Computed values

Measurements on BaSrTi2O6 (alloy, Pm-3m) find a smallest direct gap of 3.96 eV (film, optical transmittance). Within GW (G0W0 from PBE), BST50 (P4mm, no. 99) is found to have a calculated smallest direct gap of 3.920 eV.

SnWS5 (C2) (+4.5% shear strain between [010] and [100]) was studied in WC (remark: doubtful: the cells may differ in a second way, such as a distortion that only some of them made, so their differences needn't come from the stated change), where its calculated smallest direct gap equals 0.612 eV.

Measurements on Ga0.4Al0.6N (alloy, wurtzite, P63mc) find a band gap of 4.72 eV (film, 295 K, optical transmission). Within LDA, ordered Ga0.4Al0.6N (R3m, no. 160) ([11-20], [1-100] shear strain component = +1.5%) is found to have a calculated smallest direct gap of 2.998 eV.

Within GGA-PBEsol, InGaAl2O6 (Cm, no. 8) is found to have a calculated smallest direct gap of 2.978 eV.

Within LDA, Ga2AlBSb4 (Cm, no. 8) (remark: doubtful: the gap is so narrow that the bands may be crossed or inverted) is found to have a calculated smallest direct gap of 0.203 eV.

PbHgSeTe (R3m, no. 160) was studied in HSE06@PBE, where its calculated smallest direct gap equals 1.213 eV.

Within HSE06@PBE, LaBiAl2O6 (I-42m, no. 121) is found to have a calculated smallest direct gap of 4.068 eV.

Within LDA, La3YO6 (Pm, no. 6) (-1.5% biaxial (001) strain at constant perpendicular cell length) is found to have a calculated smallest direct gap of 3.880 eV.

A two-dimensional structure of GeAsSe (+2% equibiaxial in-plane strain) was studied in HSE06+D3(BJ), where its calculated smallest direct gap equals 2.632 eV.

Within HSE06@PBE, phosphorus trichloride (R-3, no. 148) (pressurized to 1 GPa) is found to have a calculated smallest direct gap of 5.011 eV.

Within r²SCAN, In2AlSbAs2 (I-4m2, no. 119) ((001) plane strained biaxially by -1%) is found to have a calculated smallest direct gap of 0.265 eV.

mullite-type Bi2Al4O9 ([001], [010] shear strain component = +6.75%) was studied in HSE06@PBE, where its calculated smallest direct gap equals 4.005 eV.

Within PBE0+D3(BJ), Sr2ZrTiO6 (Pmm2, no. 25) is found to have a calculated smallest direct gap of 5.288 eV.

Within PBE0, Sn2Ge2SSe3 (Pm, no. 6) ((001) plane strained biaxially by +0.8%) is found to have a calculated smallest direct gap of 1.943 eV.

Within HSE06@PBE, W2Mo2SeTe7 (Pm, no. 6) (-1.5% axial strain in the [010] direction) is found to have a calculated smallest direct gap of 1.280 eV.

Experimentally, AlN (F-43m) has a smallest direct gap of 5.93 eV (film, spectroscopic ellipsometry). zinc-blende aluminum nitride was studied in GW (G0W0 from PBE), where its calculated smallest direct gap equals 5.504 eV.

When GaAl2N3 (alloy, P63mc) is measured, the band gap is 4.87 eV (film, optical transmittance and reflectance). GaAl2N3 (P-3m1, no. 164) ((0001) plane strained biaxially by +1.2%) was studied in GGA-PBEsol, where its calculated smallest direct gap equals 2.523 eV.

Within HSE06@PBE, ZnCdTe2 (R3m) is found to have a calculated smallest direct gap of 1.361 eV.

Experimentally, CuAlS2 (I-42d) has a band gap of 3.4 eV. Within HSE, copper aluminum disulfide (P63/mmc, no. 194) is found to have a calculated smallest direct gap of 2.719 eV.

ordered HfS1.5Se0.5 (P3m1, no. 156) ((0001) plane strained biaxially by -3%) was studied in GGA-PBE (remark: doubtful: the gap is so narrow that the bands may be crossed or inverted), where its calculated smallest direct gap equals 1.209 eV.

orthorhombic cesium lead bromide (Pnma, no. 62) was studied in HSE06@PBE, where its calculated smallest direct gap equals 3.802 eV.

Within PBE+D3(BJ), 3R-molybdenum disulfide (+2.25% biaxial (0001) strain at constant perpendicular cell length) is found to have a calculated smallest direct gap of 1.534 eV.

When GaAlO3 (alloy, R-3c) is measured, the band gap is 6.45 eV (film, XPS energy-loss onset). GaAlO3 (R-3, no. 148) (pressurized to 8 GPa) was studied in r²SCAN, where its calculated smallest direct gap equals 5.006 eV.

Experiment gives ZnO (F-43m) a band gap of 3.27 eV (zinc blende). Within GW (G0W0 from LDA), zinc oxide (F-43m, no. 216) is found to have a calculated smallest direct gap of 2.162 eV.